With HSE06, we obtain for Sn2Si3 (space group C2/m) a calculated energy band gap of 0.71 eV.

With AM05, we obtain for orthorhombic BiAu2In (space group #59) (remark: doubtful: it includes the strain energy of another functional's geometry) a formation enthalpy of -0.14 eV per atom.

With LDA, we obtain for orthorhombic Al2In2PSb3 (space group #25) a formation enthalpy of -0.18 eV per atom.

Experimentally, LiAuC2 (P-6m2) has a highest zone-centre phonon of 1998 cm⁻¹ (Raman). With SOGGA, we obtain for LiAuC2 (space group P-6m2) (remark: without LO-TO splitting) a highest phonon wavenumber at q = 0 (without LO–TO splitting) of 2001 1/cm.

With r2SCAN+SOC, we obtain for tetragonal Ni2VSi2 (space group #139) a density of electronic states g(E) within roughly 0.2 eV on either side of the Fermi level of 0.322 states/eV per atom, a largest on-site spin moment of 1.064 μB and a maximum absolute site-resolved orbital moment m_orb of 0.007 μB.

Calculations on monoclinic InGaMgSe2Te2 (space group #5) with PBEsol yield an atomic volume of 29.5 Å³ per atom.

With HSE06, we obtain for tetragonal Sr2SH2 (space group #139) (on the lattice of Ba2SH2) a calculated energy band gap of 3.08 eV.

Calculations on tetragonal Al4InAs4Sb (space group #119) with PBEsol (remark: without LO-TO splitting) yield a highest phonon wavenumber at q = 0 (without LO–TO splitting) of 364 1/cm.

With TM, we obtain for tetragonal Mg5Se2Te3 (space group #119) (-0.8% uniaxial strain along [001]) an atomic volume of 30.0 Å³ per atom.

Calculations on orthorhombic CaO3 (space group #41) (+1.5% biaxial strain in the (001) plane, other dimensions held) with PBEsol yield an ε_s of 10.0.

Calculations on Rb2SnH6 (space group Fm-3m) with PET-OMat-S (machine-learned potential) (remark: without LO-TO splitting) yield a highest phonon wavenumber at q = 0 (without LO–TO splitting) of 1511 1/cm.

With r²SCAN, we obtain for tetragonal NbHf2Sb (space group #123) a phonon-induced electrical resistivity parallel to the basal plane at 300 K of 29.23 μΩ·cm, a phonon-limited resistivity along the c axis at 300 K of 18.51 μΩ·cm, a λ_ep of 0.359 and a mean free path of electrons at 300 K of 6.277 nm.

Measurements on AlNb2 (P42/mnm) find a band gap of 0 eV (a metal, no gap). Calculations on hexagonal AlNb2 (space group #194) with vdW-DF-cx yield a calculated energy band gap of 0.00 eV.

Calculations on monoclinic AlMgBF8 (space group #8) with rVV10 yield a formation enthalpy of -3.35 eV per atom.

With LDA, we obtain for cubic AlAuZr (space group #216) a bulk modulus K of 137 GPa.

With PBEsol, we obtain for tetragonal VLi2NaO4 (space group #121) a lowest optical phonon frequency at Γ (imaginary shown as negative) of 132.2 1/cm, a mean clamped-ion dielectric constant of 3.206 and a directionally averaged long-wavelength refractive index of 1.790.